DFT results

Within DFT-PBEsol, Sn<sub>8</sub>AuCo (C222) is found to have a volume of 23.1 Å³/atom. Within HSE06@PBE, zinc-blende ZnSe (F-43m) (-2.25% biaxial strain in the (110) plane) is found to have a calculated smallest direct gap of 2.361 eV. Measurements on unstrained ZnSe (cubic, F-43m) find a band gap of 2.8 eV. β-AlLi (Fd-3m) (at 4 GPa) was studied in PET-MAD-S 1.6 (machine-learned potential), where its volume equals 14.7 Å³/atom. cubic CsGeI3 (Pm-3m) was studied in DFT-PBEsol, where its volume equals 39.8 Å³/atom. Experimentally, CsGeI3 (R3m) has a volume of 42.79 Å³/atom (293 K, diffraction). CdLi<sub>2</sub>SiTe<sub>4</sub> (I-4) (+6.75% shear strain between [100] and [001]) was studied in hybrid DFT (HSE06), where its calculated band gap equals 2.20 eV. ZrBeSi (P63/mmc) (-3% biaxial strain in the (11-20) plane) was studied in SCAN (remark: without LO-TO splitting), where its top optical phonon equals 719 cm-1. ZnHgCdTe<sub>3</sub> (Imm2) (-1.5% biaxial strain in the (001) plane) was studied in DFT (r2SCAN), where its volume equals 32.6 Å³/atom. Within DFT (r2SCAN), AlYO<sub>3</sub> (Cm) is found to have an energy of formation of -3.38 eV/atom. Experimentally, AlYO3 (perovskite, Pnma) has a formation enthalpy of -1813.4 kJ/mol, or -3.7589 eV/atom (298 K).